First-principles data

With PBEsol ΔSCF on r2SCAN geometries, we obtain for a defect pair of Sc on the Si site and vanadium on the Si site in 4H-SiC (4H polytype, charge 0, on the Si site with 4 C at 1.88 to 1.89 Å and the Si site with 4 C at 1.89 to 1.90 Å, atom: C with 1 V at 1.83 Å, 2 Si at 1.87 Å and 1 Sc at 2.15 Å, 1.8 Å from the defect) (remark: such values missed their lab check) a carbon 1s core-electron binding energy minus its value at the same site in the defect-free lattice of -0.40 eV and a ΔE_B(C 1s) relative to the perfect-crystal C site average of -0.43 eV.
Calculations on SnCu3 (No. 59) (D0ₐ type, lattice parameters ordered b < c < a) with RPBE yield a lattice constant a of 5.606 Å, a unit cell dimension b of 4.384 Å and a lattice parameter c of 4.918 Å. In experiments on it, a = 4.32, b = 5.49, c = 4.74 Å (diffraction, on the paper's own axes).
Calculations on B_Ti substitutional defect in amorphous TiB2 (mean value over the sites sampled) with PBEsol on r2SCAN geometries (remark: not checked against measurements; a learned potential made the glass; some hops don't start from their lowest state; some hops differ from the host atom's; some hops end in hardly any well; only 2 sites gave a value; sites were chosen for an easy hop of the host's atom) yield a ΔE_a vs Ti self-diffusion, vacancy hop (barrier difference − binding) of -1.00 eV.
Calculations on one impact of a neutral 25 eV He atom on bare Mo(110) surface (normal impact on a slab at 0 K, aimed 0.1 Å away from the topmost Mo, with a top Mo atom 0.10 Å off the incident axis and another Mo, 2.1 Å deep, 1.47 Å off it, signed depth from the topmost host atom, negative outward) with r2SCAN molecular dynamics (remark: one trajectory, not a mean) yield a kinetic energy (KE) of the bombarding particle after 0.4 fs of 24.98 eV, a kinetic energy (KE) of the bombarding particle after 2.2 fs of 24.92 eV, a kinetic energy (KE) of the bombarding particle after 4.1 fs of 24.77 eV, a kinetic energy (KE) of the bombarding particle after 6 fs of 22.73 eV, a kinetic energy (KE) of the bombarding particle after 8.5 fs of 0.29 eV and a kinetic energy (KE) of the bombarding particle after 9.6 fs of 11.66 eV.
Calculations on the band of the symmetric N-H stretch of NH2 bonded to Si (one mode per cell) at the reacting site after the step Ru(chd)(CO)3 → Ru(chd)(CO)2* + CO (chd = 1,3-cyclohexadiene) on β-Si3N4(0001) with 6.0 NH2/nm² and 6.0 NH/nm² (1.5 nm² surface cell) with rev-vdW-DF2 (remark: such values missed their lab check in r2SCAN+rVV10; the product may have lower forms) yield a harmonic vibrational frequency of 3371 cm^-1.
With HSE06, we obtain for a defect pair of S on the O site and S on the O site in zincite (ZnO) (charge +1, spin 1/2, about Cs symmetry, nucleus: Zn with 2 O at 1.89 Å and 2 S at 2.27 Å, 2.27 Å from the atom with the most spin) (remark: this charge is never the stable one) a spin density integrated over the atom's Voronoi cell of 0.028 electrons, an integrated s spin density inside the atomic PAW sphere of -0.005 electrons, a p-orbital spin population in the atom's PAW sphere of 0.007 electrons and a d contribution to the site's PAW-sphere spin magnetisation of 0.023 electrons.
Calculations on a defect pair of F on the O site and La on the Zr site in ZrSiO4 (No. 141) (charge +1, spin 1/2, about C1 symmetry, nucleus: O with 1 Si at 1.65 Å and 1 Zr at 2.11 Å, with the most spin) with r2SCAN on HSE06 geometries (remark: the defect's images may have set the spin's place; in a test radical the isotropic part was over 25% off the all-electron value) yield an isotropic ¹⁷O hyperfine constant A_iso of -79.2 MHz and an electron–nuclear dipolar coupling constant T for ¹⁷O (A∥ = A_iso + 2T) of -79.9 MHz.
Calculations on the band of the Hf-O stretch of OH bonded to Hf (mixed with the motion of the slab's own bonds; the highest in wavenumber of 3 such; one mode per cell) at the reacting site before the step Hf-O-H* + GaMe3 → Hf-O-GaMe2* + CH4 (earlier: HfCl4 binds at O-H and loses Cl as HCl, then H2O replaces the grafted group's Cl with OH, releasing HCl (three times)) on α-cristobalite SiO2(101) with 4.9 single silanols per nm² (1.6 nm² cell) with PBEsol yield an average bond length for the stretching mode of 1.915 Å.
With detailed balance with unit sticking on r2SCAN+rVV10//rev-vdW-DF2, we obtain for BH2OC(CF3)(CHC(CF3)(O))(ads) on Rh(100) (remark: the same calculation in rev-vdW-DF2 missed its lab check on binding energies; a lower, chelated state may have been missed; some starts fell apart, so it may be short-lived) a log10(k_d/s⁻¹) for desorption at 200 °C of -17.6, a log10(k_d/s⁻¹) for desorption at 300 °C of -11.3 and a log10(k_d/s⁻¹) for desorption at 400 °C of -7.0.
With r2SCAN+rVV10, we obtain for C2H6 adsorbed on fluorinated rutile SnO2(110) with 4.7 terminal and 4.7 bridging F per nm² (0.78 intact molecules per nm²) a Bader charge on the adsorbate (net, positive for electron loss) of 0.02 e and a ΔE_vac on adsorption of -0.12 eV.
With LDA, we obtain for PtSSe(S-Pt-Se)/PtSe2, halfway between AbC AcB and AbC BaC, PtSSe on top and its atoms listed from the bottom (sites labeled bottom to top, uppercase for anions and lowercase for cations, strained to the same lattice parameter) (remark: not checked against measurements) a total energy relative to the AbC AcB stacking of 26.63 meV per unit cell, an interlayer distance between facing atomic planes of 2.731 Å and a potential step ΔV (upper minus lower vacuum) of 434.3 mV.
With r2SCAN+rVV10//rev-vdW-DF2, we obtain for the reaction CH3* → CH2* + H* on Al-terminated γ-TiAl(110) precovered with 10.2 CH3 per nm² (supercell area of 1.37 nm²) (remark: not checked against measurements; the surface itself rearranges; the layer rearranges into a lower form than its reference; the layer has a lower arrangement that the search missed; may include a further rebuilding of the surface; the slab's lower magnetic state isn't used) an energy change of the surface reaction, each species adsorbed on its own of -1.26 eV.
With r2SCAN+rVV10//rev-vdW-DF2, we obtain for AlCl3 adsorbed on Al-terminated θ-CuAl2(001) precovered with 1.1 iPr-amd per nm² (1.83 nm² cell, iPr-amd: N,N'-diisopropylacetamidinate) (remark: the same calculation in rev-vdW-DF2 missed its lab check on clean surfaces; the clean surface's cell may differ in width) an adsorption energy difference from the bare surface (positive if weaker) of -0.28 eV.
Calculations on the reaction Ir(C2H4)2(Cp)* → Ir(C2H4)2* + (Cp)* on Ir(211) precovered with 7.7 NH per nm² (supercell area of 1.82 nm²) with r2SCAN+rVV10//rev-vdW-DF2 (remark: the same calculation in rev-vdW-DF2 missed its lab check on clean surfaces' barriers) yield an apparent activation energy relative to the gas-phase reactant of -1.59 eV and a difference in gas-referenced transition-state energy between the covered and clean surfaces (covered − clean) of 4.03 eV.
With harmonic transition-state theory on optB88-vdW//rev-vdW-DF2, we obtain for the reaction Zr(N(CH3)2)4* → Zr(N(CH3)2)3* + N(CH3)2* on Al-terminated D023-ZrAl3(110) (remark: the same calculation in rev-vdW-DF2 missed its lab check on barriers) a base-10 logarithm of the forward reaction rate constant in s⁻¹ at 200 °C of 10.6, a base-10 logarithm of the forward reaction rate constant in s⁻¹ at 300 °C of 11.0, a base-10 logarithm of the forward reaction rate constant in s⁻¹ at 400 °C of 11.3, a log10 of the reverse reaction rate per site in s⁻¹ at unit coverages and 300 °C of 0.9 and a log10 of the reactive sticking probability at 300 °C of 0.0.
With ωB97M-V//r2SCAN+rVV10, we obtain for the reaction YBr2* + F* → Y vacancy + YFBr2(g) at a top Y atom (originally bonded to 8 F) on YF3(010) (1.66 nm² cell) (remark: not checked against measurements) an E_des of the etch product of 6.55 eV.